| crystal | symmetry | system | functional | remark | result | observed |
|---|---|---|---|---|---|---|
| PtBiSb | R3 | - | GGA-PBE | - | computed band gap 0.00 eV | - |
| Pb₂BiNbO₆ | Pmm2 | - | rev-vdW-DF2 | - | lattice parameter a 3.942 angstrom; b 7.964 angstrom; c 5.408 angstrom; mass per unit volume 7.943 g/cm3; average nearest-neighbor distance ⟨dNN⟩ 2.091 angstrom | - |
| PtAg | P-6m2 | +0.75% uniaxial strain parallel to [0001] | WC | - | density of states within about 0.2 eV of the Fermi energy 0.398 states/eV per atom; average Fermi velocity 8.634 10⁵ m/s; strain energy 0.429 meV atom⁻¹; uniaxial stress σ (positive in tension) 1.665 GPa | - |
| Li2VSe2 | P-4m2 | spins ferromagnetic | HSE | - | magnetization M 0.60 Bohr magnetons per atom | - |
| Li3ZnSn | R3m | +1.2% uniaxial strain along [0001] | PET-MAD-S 1.6 (machine-learned potential) | - | strain energy 0.656 meV atom⁻¹; uniaxial stress σ (positive in tension) 1.016 GPa | - |
| Ru₂FeSn | Fm-3m | - | LDA | - | density of states within about 0.2 eV of the Fermi energy 0.834 states/eV per atom; average Fermi velocity 3.003 10⁵ m/s; spin polarization near the Fermi level 34.95 %; maximum atom-resolved spin moment 2.975 μ_B | ordered moment 3.16 μB (for Fe, 15 K, neutron powder diffraction) |
| Zr₂TiN₃ | C2/m | C2/m chemical order, 50% hetero-pairs | GGA-PBE | - | mass per unit volume 6.615 g/cm3; average nearest-neighbor distance ⟨dNN⟩ 2.206 angstrom; lattice parameter a 16.53 angstrom; b 3.181 angstrom; c 5.516 angstrom; conventional unit-cell parameter β 109.5 deg | - |
| TiPt₂S₂Se₄ | - | 2D sheet, uniaxial strain of +2% parallel to the shortest primitive vector, no Poisson relaxation | GFN1-xTB (tight binding) | doubtful | average electron effective mass 3.88 m0 | - |
| ZrSi₅N₈ | R-3m | - | GFN1-xTB (tight binding) | - | directionally averaged hole effective mass (harmonic mean) 0.995 m0; VRH shear modulus G 148.4 GPa; isotropic Young's modulus in the Voigt–Reuss–Hill (VRH) scheme 365.6 GPa; C11 426.5 GPa; C12 98.68 GPa | - |
| HfZr₂S₆ | - | 2D sheet, in-plane uniaxial ε = +3%, ⊥ shortest lattice translation, other dimensions kept constant | HSE06@PBE | - | computed band gap 2.19 eV | - |
| hafnium monocarbide (HfC) | Fm-3m | keeping the HfN lattice | GGA-PBE | - | computed band gap 0.00 eV | - |
| K₆BiAs | P4/mmm | - | MACE-MPA-0 (machine-learned potential) | - | average volume per atom 37.0 Å³ per atom | - |
| GaScO₃ | Cm | - | GGA-PBEsol | - | average Sc-site bond length (first coordination sphere) 2.043 angstrom | - |
| ordered W₀.₅Mo₀.₅N | P-6m2 | - | GGA-PBE | - | ΔHf -0.16 eV per atom | - |
| PtSi2C2Sn | Imm2 | +2% uniaxial strain along [100], other dimensions held | GGA-PBE | doubtful | density of states within about 0.2 eV of the Fermi energy 0.154 states/eV per atom | - |
| SnZnO₂ | P3m1 | - | PBE0 | - | computed smallest direct gap 2.342 eV | - |
| VTaC₂ | R-3m | under biaxial strain of +3% in the (10-10) plane, other dimensions fixed | GGA-PBE | - | average nearest-neighbor distance ⟨dNN⟩ 2.175 angstrom; min. Ta–1NN distance 2.222 angstrom; maximum distance from Ta to its first-shell neighbors 2.248 angstrom | - |
| scandium orthotantalate (ScTaO₄) | Cmmm | - | SevenNet-0 (machine-learned potential) | - | compression modulus 178 GPa | - |
| Si2CGe | R3m | -0.8% biaxial strain in the (0001) plane | PET-OMat-S (machine-learned potential) | - | average volume per atom 15.2 Å³ per atom | - |
| δ-titanium dihydride | Fm-3m | at 9 GPa | LDA | - | density of states within about 0.2 eV of the Fermi energy 0.527 states/eV per atom; average Fermi velocity 2.043 10⁵ m/s | - |
| ordered Ti₀.₅Zr₀.₅O₂ | Cmmm | at 5 GPa | GGA-PBEsol | - | compression modulus 243 GPa | Ti0.5Zr0.5O2 (columbite-type (alpha-PbO2), disordered cations, Pbcn): bulk modulus 144 GPa (ceramic, 300 K, high-pressure x-ray diffraction) |
| ordered Cd₀.₅Zn₀.₅In₂O₄ | F-43m | ε_biax = +2% in the (110) plane | MACE-MPA-0 (machine-learned potential) | - | strain energy 7.332 meV atom⁻¹; ⟨σ∥⟩ (tension positive) 4.163 GPa | - |
| ordered Al₀.₂₅In₀.₇₅P | P-43m | - | HSE06@PBE | - | computed band gap 2.03 eV | Al0.25In0.75P (alloy, P63mc): band gap 2.05 eV (nanostructure, 300 K, cathodoluminescence) |
| ordered AlP₀.₂As₀.₈ | R3m | ε_biax = +3% in the (0001) plane | GGA-PBE | - | computed band gap 1.34 eV | - |
| TiWSi₄ | Amm2 | - | PBE+rVV10L | doubtful: it includes the strain energy of another functional's geometry | ΔHf -0.25 eV per atom | - |
| HfZrN | Pm | +1.5% biaxial strain in the (001) plane | r²SCAN | - | average volume per atom 15.9 Å³ per atom | - |
| ordered Ge₀.₅Si₀.₅C | R3m | - | PBE+D3(BJ) | - | average volume per atom 15.2 Å³ per atom | - |
| CSiO₄ | F-43m | - | GW (G0W0 from PBE) | - | computed smallest direct gap 8.406 eV | - |
| wurtzite boron monophosphide | P6₃mc | - | GGA-PBE | - | average volume per atom 11.8 Å³ per atom | BP (F-43m): volume 11.77 Å³/atom (diffraction) |
| Ti2N2O | Cc | - | HSE | - | computed band gap 2.47 eV | - |
| GaBiO₂Te | I4mm | keeping the ScBiO₂Te lattice | GGA-PBE | - | average nearest-neighbor distance ⟨dNN⟩ 2.408 angstrom | - |
| thallium gallium selenide (TlGaSe₂) | I222 | - | GGA-PBE | - | ΔHf -0.34 eV per atom | - |